Simulation summary

| formula | symmetry | case | method | remark | result | experiment |
|---|---|---|---|---|---|---|
| ordered W0.625Mo0.375 (110) | P4/mmm, no. 123 | 4.4 Å thick film | PET-OMat-S (machine-learned potential) | - | surface energy 2.9 J m⁻² | - |
| Br1 Cs3 H2 | P-3m1, no. 164 | Ba substituting for Cs (next to 6 H), 1 out of 12 | AM05 | doubtful | total magnetic moment per cell 0.393 Bohr magnetons; largest local magnetic moment (spin contribution) 0.006 Bohr magnetons | - |
| Mg1 Se4 Te2 Zn5 | P31m, no. 157 | - | hybrid DFT (HSE06) | - | calculated largest gap near EF 2.286 eV; calculated highest occupied to lowest unoccupied eigenvalue gap 2.286 eV | - |
| PdAuIn2 | P4/mmm | - | DFT (r2SCAN) | - | lattice constant a 3.359 Å; lattice parameter c 6.625 Å | - |
| RuNi | P3m1 | (11-20) surface, 5.3 Å film | DFT (r2SCAN) | - | N(E) within ~0.2 eV of EF 1.221 states/eV per atom; degree of spin polarisation around EF -21.89 %; largest local magnetic moment (spin contribution) 1.760 Bohr magnetons | - |
| intermetallic CoNi5Zn6 (010) | Cmmm, no. 65 | 17.4 Å thick film | SOGGA | - | E_vac − EF 4.7 eV | - |
| PdZrWSe6 (palladium zirconium tungsten selenide) | - | two-dimensional crystal | DFT (r2SCAN) | doubtful | E_vac − EF 5.7 eV | - |
| chalcopyrite AgGaS2 | I-42d, no. 122 | Ti substituting for Ga, 1 out of 8 | DFT (PBEsol) | - | substitution energy -0.7 eV | - |
| Ru3CoNiAl5 | P4mm | (110) surface, 6.3 Å film | DFT (r2SCAN) | - | calculated energy band gap 0.0 eV | - |
| intermetallic Ir2RhCo3 | P3m1, no. 156 | - | DFT (r2SCAN) | - | elastic stiffness constant C13 128.3 GPa; elastic stiffness constant C33 442.1 GPa; elastic stiffness constant C44 115.3 GPa; largest local magnetic moment (spin contribution) 2.091 Bohr magnetons; Poisson's ratio νH in the Hill approximation 0.265; longitudinal sound speed in the polycrystalline material 5.566 km/s | - |
| Ca6SiGeN6 | R3 | - | vdW-DF3-opt2 | - | formation energy -1.2 eV/atom | - |
| BaAl4 | I4/mmm | In substituting for Al (5-fold site), under -1.5% of biaxial strain in the (001) plane, 1 in 20 | r²SCAN+D4 | - | N(E) within ~0.4 eV of EF 0.270 states/eV per atom | - |
| intermetallic Li3Ag8 | C2/m, no. 12 | - | OFR2 | - | N(E) within ~0.4 eV of EF 0.277 states/eV per atom | - |
| Sr2Pt2Pd2P3 (strontium platinum palladium phosphide) | I-4m2, no. 119 | (100)-oriented surface, 8.3 Å thick film | DFT (r2SCAN) | - | mean nearest-neighbour distance 2.516 Å; film thickness measured between the outermost atomic centers 6.642 Å; shortest nearest-neighbor distance 2.262 Å | - |
| Pd3AgCu2 | P4/mmm | neutral Pd vacancy (8-fold site), 24-atom cell | DFT (r2SCAN) | doubtful | N(E) within ~0.4 eV of EF 0.836 states/eV per atom | - |
| intermetallic Mg2PtPd | Cmmm, no. 65 | - | hybrid DFT (HSE06) | - | compression modulus 116 GPa | - |
| intermetallic Rh5Pd | P4/mmm, no. 123 | - | DFT (r2SCAN) | - | lattice constant a 2.698 Å; lattice parameter c 11.48 Å; theoretical density 12.35 g/cm³; mean nearest-neighbour distance 2.671 Å; shortest nearest-neighbor distance 2.660 Å | - |
| Cl1 O3 Pb1 V1 | Pnma, no. 62 | - | hybrid DFT (HSE06) | - | calculated energy band gap 3.5 eV | band gap = 2.25 eV (powder, diffuse reflectance) |
| intermetallic RuRhPtAl3 | Amm2, no. 38 | neutral Rh antisite on the Pt site, calculated in a cell of 24 atoms | DFT (PBEsol) | - | N(E) within ~0.4 eV of EF 0.213 states/eV per atom | - |
| Nb2VWC3 | R3m | - | rMS-RPBEl | - | N(E) within ~0.4 eV of EF 0.395 states/eV per atom | - |
| intermetallic MoIr (110) | P4/mmm, no. 123 | 5.8 Å thick film | DFT (LDA) | - | E_vac − EF 5.0 eV | - |
| intermetallic Li3Au8 | C2/m, no. 12 | - | DFT (PBEsol) | - | volume per atom 16 Å³/atom | - |
| BaCaBiBr (barium calcium bismuth bromide) | R-3m, no. 166 | neutral Br antisite on the Bi site, calculated in a cell of 32 atoms | DFT (r2SCAN) | - | average outward displacement of the defect's nearest neighbors 0.044 Å; maximum host-atom displacement 0.143 Å | - |
| Ag2 Ba2 In1 S2 Se4 Y1 | C2/m, no. 12 | - | DFT (PBEsol) | doubtful | mean high-frequency relative permittivity 8.702; n∞ (orientational average) 2.950 | - |
| TaPt | P4/nmm | Ni substituting for Pt, 1 in 16 | DFT (r2SCAN) | - | substitution energy 0.9 eV | - |
| Ba2Se3 (barium selenide) | P-1, no. 2 | (001)-oriented surface, 19.5 Å thick film | hybrid DFT (HSE06) | - | calculated energy band gap 2.5 eV | - |
| beta-WB | Cmcm, no. 63 | P substituting for B, P doping level: 7.14% | hybrid DFT (HSE06) | - | N(E) within ~0.4 eV of EF 0.295 states/eV per atom | - |
| intermetallic ZrAgAl (11-20) | P-6m2, no. 187 | 11.2 Å thick film | r²SCAN+rVV10+SOC | - | E_vac − EF 4.4 eV | - |
| K2HgTe2 (potassium mercury telluride) | C2/m, no. 12 | (110)-oriented surface, 14.6 Å thick film | HISS | - | calculated energy band gap 2.7 eV | - |
| intermetallic TiMo2 | P-3m1, no. 164 | - | DFT (PBEsol) | - | elastic Debye temperature θD 392.6 K | - |
| ordered ZnS0.25Se0.75 | Amm2, no. 38 | Te substituting for S, Te doping level: 25% | MN15 | - | calculated largest gap near EF 3.559 eV; calculated highest occupied to lowest unoccupied eigenvalue gap 3.559 eV | - |
| LiCl (lithium chloride) | F-43m, no. 216 | (110)-oriented surface, 11.5 Å thick film | hybrid DFT (HSE06) | - | surface energy 0.2 J m⁻² | - |